{"formula": "Ag16Hg8CoSi7O32", "sg": "P1", "xc": "r2SCAN meta-GGA", "incompressibility [GPa]": 54}
{"formula": "tetragonal Au₂Dy₅Sb", "sg": "I4/mcm", "xc": "r2SCAN meta-GGA", "incompressibility [GPa]": 71}
{"formula": "Sr4FeRh2O9", "sg": "P321", "xc": "r2SCAN meta-GGA", "incompressibility [GPa]": 119}
{"formula": "cubic PdFeSb₆", "sg": "Pn3̄", "xc": "r²SCAN+rVV10", "incompressibility [GPa]": 93}
{"formula": "tetragonal CoHg₇Cu₈Ag₈Ge₈S₃₂", "sg": "I4̄", "xc": "r2SCAN meta-GGA", "incompressibility [GPa]": 69}
{"formula": "triclinic PdBi₂₄Sb₇S₄₈", "sg": "P1", "xc": "r²SCAN+rVV10", "incompressibility [GPa]": 31}
{"formula": "monoclinic AuBi₇Ge₈Te₂₀", "sg": "Cm", "xc": "r²SCAN+rVV10", "incompressibility [GPa]": 27}
{"formula": "tetragonal In₂Ni₂La", "sg": "I4/mmm", "xc": "r²SCAN+rVV10", "incompressibility [GPa]": 96}
{"formula": "tetragonal IrMnO₄", "sg": "I4₁md", "xc": "r²SCAN+rVV10", "incompressibility [GPa]": 277}
{"formula": "3R-copper(I) chromite", "xc": "r²SCAN+U+rVV10", "incompressibility [GPa]": 174, "experimental value": "bulk modulus = 156.7 GPa (powder, high-pressure X-ray diffraction)"}
{"formula": "Ti3ON", "sg": "Imm2", "xc": "r2SCAN meta-GGA", "incompressibility [GPa]": 205}
{"formula": "hexagonal In₃Au₃Pd₂", "sg": "P6̄2m", "xc": "r²SCAN+rVV10", "incompressibility [GPa]": 129}
{"formula": "monoclinic Ga₂Cu₂TeS₃", "sg": "C2", "xc": "r²SCAN+rVV10", "incompressibility [GPa]": 79}
{"formula": "tetragonal Ca₂SrF₆", "sg": "I4/mmm", "xc": "r2SCAN meta-GGA", "incompressibility [GPa]": 84}
{"formula": "tetragonal Sn₂Ni₄Sr", "sg": "I4/mcm", "xc": "DFT-LDA", "incompressibility [GPa]": 127}
{"formula": "rhombohedral Sn₅SbTe₄", "sg": "R3̄m", "xc": "r²SCAN+rVV10", "incompressibility [GPa]": 49}
{"formula": "monoclinic NbTlOBr₄", "sg": "C2", "xc": "r²SCAN+rVV10", "incompressibility [GPa]": 21}
{"formula": "orthorhombic Bi₆Ca₄O₁₃", "sg": "Amm2", "xc": "r2SCAN meta-GGA", "incompressibility [GPa]": 64}
{"formula": "tetragonal FeHoSi₃", "sg": "I4mm", "xc": "r2SCAN meta-GGA", "incompressibility [GPa]": 131}
{"formula": "orthorhombic Cr₂Ca₃O₇", "sg": "Cmc2₁", "xc": "r2SCAN meta-GGA", "incompressibility [GPa]": 166}
{"formula": "orthorhombic Na₂CsF₃", "sg": "Immm", "xc": "r²SCAN+rVV10", "incompressibility [GPa]": 41}
{"formula": "tetragonal ZnFe", "sg": "P4/mmm", "xc": "r2SCAN meta-GGA", "incompressibility [GPa]": 139}
{"formula": "monoclinic TiMn₂Te₄", "sg": "C2/m", "xc": "r²SCAN+rVV10", "incompressibility [GPa]": 52}
{"formula": "hexagonal In₄Pt₄Dy", "sg": "P6₃/mmc", "xc": "r2SCAN meta-GGA", "incompressibility [GPa]": 133}